DFT results

[LDA+U] CdNiCl4 in C2/m, -2.4% uniaxial strain along [010]: magnetic moment = 0.33 μB/atom
[PBE] Co23B3C3 in R3m: magnetic moment = 0.96 μB/atom
[PBE] C14 ZrFe2 in P63/mmc, at 4.5 GPa: magnetic moment = 0.99 μB/atom [experiment: ZrFe2 (cubic Laves, Fd-3m) at ambient pressure: saturation moment per atom 1.04 μB (polycrystal, 4.2 K, saturation magnetization)]
[PBE] tetragonal CrN in I4/mmm, under +1.5% shear between [110] and [001]: magnetic moment = 0.00 μB/atom
[PBE] orthorhombic MnPtNi2 in Pmmm, -0.5% axial strain in the [001] direction: magnetic moment = 1.25 μB/atom
[TPSS] orthorhombic MnTiS2Br2 in Pmm2: magnetic moment = 0.67 μB/atom
[r²SCAN+rVV10] rhombohedral Cr2Te3 in R-3: magnetic moment = 0.03 μB/atom [experiment: CrTe1.5 (alloy, P-31c): saturation moment per atom 0.72 μB (5 K, magnetisation isotherm)]
[PBE] W4FeNiP6 in C2/m: magnetic moment = 0.00 μB/atom
[r2SCAN] monoclinic Ba6Ru2CoO12 in Cm: magnetic moment = 0.14 μB/atom
[PBE] rhombohedral TiZr2Al in R-3m, +0.8% axial strain in the [11-20] direction: magnetic moment = 0.00 μB/atom
[PBEsol] CdNi2Br6, ultrathin sheet, +1% in-plane uniaxial strain perpendicular to the shortest lattice vector: magnetic moment = 0.44 μB/atom
[LDA] trigonal FeCo5Pd2 in P3m1: magnetic moment = 1.36 μB/atom
[PBE] cubic FePt in Pm-3m (remark: not the ground state): magnetic moment = 1.72 μB/atom [experiment: FePt (L1_0, P4/mmm): saturation moment per atom 1.7 μB (approximate value, magnetometry)]
[r2SCAN] orthorhombic CrCo3Ge2O8 in Imma: magnetic moment = 0.83 μB/atom
[r2SCAN] Sr2Mg2MnF10 in C2/m: magnetic moment = 0.00 μB/atom
[optB88-vdW] cubic Cr2CoGa in Fm-3m: magnetic moment = 1.45 μB/atom
[revTPSS] monoclinic VCuCl2F in C2/m, at 6 GPa: magnetic moment = 0.00 μB/atom
[LDA+U] CdCl2-type NiCl2 in R-3m, -4.5% biaxial strain in the (0001) plane, other dimensions held: magnetic moment = 0.67 μB/atom
[LDA] Li4VO4 in I-4: magnetic moment = 0.11 μB/atom
[PBEsol] Er2CuAl3 in R-3m: magnetic moment = 0.82 μB/atom
[PBE] orthorhombic Ca5Mn2Sb6 in Pbam: magnetic moment = 0.61 μB/atom
[PBE+U] monoclinic CsNiSn3O8 in Cm: magnetic moment = 0.08 μB/atom
[r2SCAN] tetragonal BaLa2FeO5 in P4/mbm: magnetic moment = 0.44 μB/atom
[PBEsol] rhombohedral LaBiFe2O6 in R3, ε_biax = -0.8% in the (0001) plane: magnetic moment = 0.60 μB/atom
[SCAN] hexagonal Eu2AgCuAs2 in P-6m2, same cell size and shape as Eu2AgCuP2: magnetic moment = 2.34 μB/atom
[LDA] grattarolaite (Fe3PO7) in R3m, ε_biax = -2.4% in the (0001) plane (remark: not the ground state): magnetic moment = 1.36 μB/atom
[r2SCAN] trigonal Co5Pd in P-3m1: magnetic moment = 1.54 μB/atom
[PBEsol] hexagonal Gd2Au2GaP in P-6m2: magnetic moment = 2.37 μB/atom
[PBE] cubic YFeO3 in Pm-3m: magnetic moment = 0.51 μB/atom
[PBE] α-Cr2O3, at 10 GPa: magnetic moment = 0.00 μB/atom
[PBEsol] hexagonal Co2RhNiP2 in P-62m, +2% axial strain in the [0001] direction: magnetic moment = 0.17 μB/atom
[PBEsol] tetragonal BaCaFe2O6 in P4/mmm, alternating spin-up and spin-down (001) planes: magnetic moment = 0.00 μB/atom